Calculated properties

Q: What does PET-OMat-S (machine-learned potential) give for MgZn6Se7 (R3m)?
A: The volume is 24.1 Å³ per atom.

Q: What does DFT-PBEsol give for ScCo2Pb (Fm-3m)?
A: The density is 10.26 g/cm³, the mean distance to the nearest neighbour is 2.690 Å, the lattice constant a is 6.212 Å and the mean distance from the Pb site to its 8 nearest neighbours is 2.690 Å.

Q: What does DFT-PBEsol give for LiScSn2O6 (R3)?
A: The theoretical band gap is 2.67 eV.

Task: estimate the r²SCAN+SOC result for HfNb2N (P4/nmm) (+2% biaxial strain in the (001) plane) (remark: doubtful: the average over energy may be far from the value at the Fermi level itself, and can even change the other way).
Answer: density of states within about 0.2 eV of the Fermi level 0.646 states/eV per atom

Task: estimate the DD-RSH-CAM result for HgZn3Se4 (R3m) (on the lattice of HgZn3S4).
Answer: theoretical band gap 1.94 eV

Q: What does revTPSS give for Mg4Cd2Te5Se (P1)?
A: The hole mass (harmonic mean over directions) is 0.379 m_e.

Experimentally, AlSb (F-43m) has a cohesive energy of 3.6 eV per atom (enthalpy of atomisation).
Task: estimate the AFQMC result for AlSb (F-43m).
Answer: cohesive energy 3.478 eV/atom

Q: What does PET-OMat-S (machine-learned potential) give for MoNi3Zn2 (P4/mmm)?
A: The elastic constant C44 is 113.3 GPa, the Poisson's ratio (Hill average) is 0.310, the longitudinal speed of sound in a polycrystal is 5.470 km/s, the transverse speed of sound in a polycrystal is 2.868 km/s and the elastic Debye temperature is 412.7 K.

Experiment gives ZnS (phase not stated) a band gap of 3.8 eV (n-type).
Q: What does DFT (LDA) give for ZnS (P6_222)?
A: The theoretical band gap is 1.29 eV.

When BiSBr (Pnma) is measured, the formation enthalpy is -168.2 kJ/mol, or -0.5811 eV/atom (powder, 298 K, decomposition pressure measurements).
Q: What does r²SCAN+rVV10 give for BiSBr (P3m1)?
A: The energy of formation is -0.74 eV per atom.

Task: estimate the DFT (r2SCAN) result for CaMgZnAl (F-43m) (at 3 GPa).
Answer: lowest optical phonon at the zone centre (negative if imaginary) 127.1 cm⁻¹

Task: estimate the rSCAN result for TaMoAsP (Imm2).
Answer: theoretical band gap 0.00 eV

Task: estimate the r²SCANh result for Cs4Sn3PbSb4 (P3m1) (-2.4% biaxial strain in the (10-10) plane).
Answer: theoretical smallest direct gap 0.609 eV

Experiment gives unstrained As2Te3 (C2/m) a volume of 28.25 Å³/atom (diffraction).
Q: What does DFT (LDA) give for β-As2Te3 (+1.6% biaxial strain in the (0001) plane)?
A: The volume is 26.9 Å³ per atom.

Task: estimate the MACE-MPA-0 (machine-learned potential) result for Y4OS3 (Cmmm).
Answer: energy of formation -2.16 eV per atom

Task: estimate the DFT (r2SCAN) result for RbYSnBr6 (P312) (on the lattice of RbScSnBr6).
Answer: mean electronic relative permittivity 3.279, long-wavelength refractive index (mean over directions) 1.811 and birefringence (extraordinary less ordinary index) -0.172